Simulation summary

Zn2Cr5(PO4)6 (P-1); HSE06 hybrid DFT; theoretical least direct gap: 2.29 eV
CuGaI4 (I-4); HSE06 hybrid DFT; theoretical least direct gap: 3.04 eV; theoretical band gap with spin-orbit coupling: 2.72 eV
InGaAsP (R3m); HSE06 hybrid DFT; theoretical least direct gap: 1.19 eV
GaAs; r2SCANh; theoretical least direct gap: 1.49 eV; theoretical band gap with spin-orbit coupling: 1.38 eV; density: 5.31 g/cm³; energy above competing phases: -482 meV/atom; vs experimental value: band gap 1.37 eV (surface-barrier photoresponse), band gap 1.43 eV (bulk), density 5.32 g/cm³ (zincblende, 300 K)
ZnAl₂GeN₄ (No. 31); HSE06 hybrid DFT; theoretical least direct gap: 4.44 eV; density: 4.74 g/cm³; energy above competing phases: -2 meV/atom
Li₂CaBr₄ (No. 12); HSE06 hybrid DFT; theoretical least direct gap: 5.90 eV
Bi₄Al₇CrO₁₈ (No. 3); HSE06 hybrid DFT; theoretical least direct gap: 3.73 eV
BaSb₂O₆ (No. 162); HSE06 hybrid DFT; theoretical least direct gap: 5.01 eV; density: 5.58 g/cm³; energy above competing phases: -181 meV/atom
beta-WSi₂; HSE06 hybrid DFT; theoretical least direct gap: 1.14 eV
In₂GeS (No. 122); HSE06 hybrid DFT; theoretical least direct gap: 0.68 eV
Bi₄SnTe₇ (No. 164); HSE06 hybrid DFT; theoretical least direct gap: 0.81 eV; theoretical band gap with spin-orbit coupling: 0.00 eV
SrYScTe₄ (No. 10); HSE06 hybrid DFT; theoretical least direct gap: 1.02 eV; theoretical band gap with spin-orbit coupling: 0.73 eV
LaZrSbO6 (P312); PBE0; theoretical least direct gap: 5.90 eV; theoretical band gap with spin-orbit coupling: 5.89 eV; density: 5.72 g/cm³; energy above competing phases: 43 meV/atom
Zn2CoTa2O8 (C2/c); HSE06 hybrid DFT; theoretical least direct gap: 4.59 eV
Bi₄ZnO₉ (No. 13); HSE06 hybrid DFT; theoretical least direct gap: 2.60 eV; density: 8.63 g/cm³
Ba₂SnTe₃ (No. 12); HSE06 hybrid DFT; theoretical least direct gap: 2.31 eV